Calculated properties

Experimentally, ZrS2 (P-3m1) has an ionisation energy of 6.9 eV (single crystal, (001) face, photoemission threshold). optB86b-vdW gives a sheet of ZrS2 in R-3m (5 layers) an ionization energy of 6.49 eV. DFT (r2SCAN) gives AcHO₂(100) surface in P2₁ (17.0 Å thick layer) an ionization energy of 4.64 eV. HISS gives CsRbTlSb(100) surface in Imm2 (4.6 Å thick layer) an ionization energy of 2.27 eV. r²SCAN+D3(BJ) gives a 2D form of AsP in R3̄m (1L) (remark: doubtful) an ionization energy of 5.88 eV.